Calculated properties

* ZrPt2Se3Te3 [P3m1, #156]: rVV10 bulk modulus K 46 GPa
* BeMg4Se5 [I-4]: DFT (r2SCAN) (remark: without LO-TO splitting) highest-frequency Γ mode without LO–TO splitting 436 cm-1
* MgHg4STe4 [I-4m2]: DFT-LDA atomic volume 32 Å3/atom
* Mg4HfSnO8 [F-43m]: DFT (PBEsol) low-frequency dielectric constant 9
* ordered PbSi0.5Ge1.5 [P3m1, #156]: DFT (r2SCAN) calculated density 6.496 g cm⁻³, average distance from each atom to its closest neighbor 2.589 angstrom, cell length a 4.280 angstrom, cell parameter along the c axis 10.64 angstrom, mean bond length between the Pb site and its 4 nearest neighbours 2.685 angstrom
* 2H-TaTe2 [P63/mmc]: rVV10 atomic volume 28 Å3/atom; vs expt.: TaTe2 (C2/m): volume = 26.32 Å³/atom (diffraction)
* Ba3AsCl3 [Pm-3m, #221]: DFT (PBEsol) atomic volume 37 Å3/atom
* NaLiCuPS4 [I-4, #82], -1.6% biaxial strain in the (001) plane: DFT (r2SCAN) energy difference ΔE with respect to the unstrained lattice 1.299 meV atom⁻¹, average in-plane stress (tensile positive) -0.676 GPa
* Ca3AuAl3Si2 [P-62m, #189]: WC (remark: doubtful) density of states within about 0.2 eV of the Fermi energy 0.214 states/eV per atom
* BaBiPO6 [P312, #149]: hybrid DFT (HSE06) computed VBM–CBM gap 3.0 eV
* NbPt3 [Pm-3m, #221]: DFT-LDA softest optical mode frequency at q = 0 (negative if unstable) 107.9 cm-1
* NiCuAl2 [P-6m2]: DFT (PBEsol) density of states within about 0.2 eV of the Fermi energy 0.373 states/eV per atom, mean magnitude of the group velocity on the Fermi surface 5.964 10⁵ m/s, Hill-averaged shear modulus G_H 69.54 GPa, VRH-averaged elastic modulus E 178.7 GPa, elastic stiffness coefficient c11 202.7 GPa, elastic stiffness coefficient c12 93.29 GPa
* B2 ScPt [Pm-3m]: DFT (PBEsol) atomic volume 17 Å3/atom; vs expt.: volume = 17.48 Å³/atom (diffraction)
* HfCu2 [P6/mmm, #191]: optB86b-vdW atomic volume 15 Å3/atom
* half-Heusler LiZnN, -0.5% uniaxial strain along [111]: PET-OMat-S+D3(BJ) (machine-learned potential) (remark: without LO-TO splitting) highest-frequency Γ mode without LO–TO splitting 491 cm-1
* CaInAlTe4 [P4/nbm]: DFT (r2SCAN) effective mass of electrons 0.22 m_0